r2SCAN+U gives CaPbV2O8 [C2/m] a theoretical band gap of 2.52 eV.
r²SCAN gives Ca3Sc4O9 (013) [Amm2] a surface energy of 1.06 J/m2.
r²SCAN gives calcium scandate (001) [Pnma] an ionization potential of 5.98 eV.
HSE gives Al7C3N3 [P63mc] a theoretical least direct gap of 2.13 eV.
r2SCAN+rVV10 predicts that Mg11Al2O2(NH)2(CN2)9Cl2 [P-3m1] has a volume of 11.1 Å³/atom.
r2SCAN+rVV10 gives Li3AlTe3 [Cmc21] a magnetic moment of 0.00 μB/atom.
r²SCAN predicts that V5B2HSe [I4/mcm] has a formation energy of -0.66 eV/atom.
r2SCAN+rVV10 gives Sn8TeS7 (12-32) [R3] a surface energy of 0.34 J/m2.
r²SCAN gives TiRuB3 [R-3m] a shear modulus of 158 GPa and a Young's modulus of 391 GPa.
r2SCAN+rVV10, harmonic predicts that Cs4Te3Se [P2/m] has a lowest optical phonon at Γ (negative if imaginary) by r2SCAN of 26 cm⁻¹, a highest phonon at Γ without the LO shift by r2SCAN of 249 cm⁻¹, a lowest phonon among the waves that double the cell (negative if imaginary) by r2SCAN of 18 cm⁻¹, a most imaginary phonon (negative, or 0 if there is none) by r2SCAN of 0 cm⁻¹, a top of the phonon spectrum by r2SCAN of 249 cm⁻¹ and a mean phonon frequency by r2SCAN of 72 cm⁻¹.
r²SCAN gives K5Li3Ba4Mg4H24 [R3m] a magnetic moment of 0.00 μB/atom.
HSE gives YInTe2 [P63/mmc] a theoretical band gap of 0.51 eV.
r²SCAN gives ThCu2Ge2 (104) [I4/mmm] a surface energy of 1.11 J/m2.
r²SCAN gives Li2Ag11Te2 [P-3] a magnetic moment of 0.00 μB/atom.
r2SCAN+rVV10 gives thallium(I) sulfide (0001) [P63/mmc] a surface energy of 0.16 J/m2.
r²SCAN gives TiGeSi (150) [Cmcm] a work function of 4.41 eV.
r²SCAN predicts that Mo2Co2BeSi [Cmcm] has a largest atomic moment of 0.97 μB, a magnetisation of 0.33 T, a size of the spin polarisation at Fermi level of 29 % and a lead of parallel spins over the best other order of 16 meV per magnetic atom.
r2SCAN+rVV10 predicts that LiSbTe2 [P-3m1] has a formation energy of -0.50 eV/atom.
revTPSS gives Y4Rh3 [I-43d] a magnetic moment of 0.00 μB/atom.
r2SCAN+U+rVV10 predicts that nickel(II) nitrate [P-1] has a formation energy of -0.55 eV/atom. Measurements on Ni(NO3)2 (phase not stated) find a formation enthalpy of -101.5 kcal/mol (298 K).
r²SCAN gives Al5Mo7N14 (112) [C2221] a surface energy of 2.55 J/m2.
r2SCAN+rVV10 gives CrSn4O11 [P-1] a shear modulus of 41 GPa and a Young's modulus of 102 GPa.
r²SCAN predicts that TiCuAg2 (001) [P4/nmm] has a surface energy of 1.00 J/m2.
r²SCAN predicts that NiPt3Zn4 (110) [I4/mmm] (no spin) has a surface energy of 1.73 J/m2.
r2SCAN+rVV10 gives La4SbO4Cl2 [I4/mmm] a mean surface energy of the equilibrium shape of 0.62 J/m², a share of the equilibrium shape on its main form of face of 46 %, a flatness of the equilibrium shape of 2.32, an elongation of the equilibrium shape of 1, a sphericity of the equilibrium shape of 0.80 and a formation energy of a 5 nm particle of -3.191 eV per atom.
G₀W₀@r2SCAN (with r2SCAN's spin-orbit coupling added) predicts that Bi2OF4 [C2/c] has a theoretical least direct gap by G0W0 with spin-orbit coupling of 5.81 eV and a theoretical excess of the least direct gap over the band gap by G0W0 with spin-orbit coupling of 0.08 eV.
r²SCAN predicts that Ca2Ir2In [C2/c] has a volume of 22.4 Å³/atom.
RPBE gives Ta3Au4N2 (0001) [P63/mmc] (slab: large) an adsorption energy of H by RPBE of 0.42 eV, an adsorption energy of OH by RPBE of 1.23 eV and an adsorption energy of H less that of OH by RPBE of -0.82 eV.
derived from HSE06, and from the study of doping limits (r2SCAN, against HSE06's band edges) predicts that LiZn6Al17Te32 [P-4] has a span between the two doping limits of 0.70 eV.
r2SCAN+rVV10 gives indium borate [Cmcm] a volume of 10.8 Å³/atom. Experimentally, InBO3 (R-3c) has a volume of 10.36 Å³/atom (296 K, diffraction).
r2SCAN, for its lowest face gives Ti8C7 [P4332] a surface energy of 1.96 J/m² and a work function of 4.03 eV.
HSE predicts that Ru2TiGe [P4/mmm] has a magnetic moment of 0.00 μB/atom.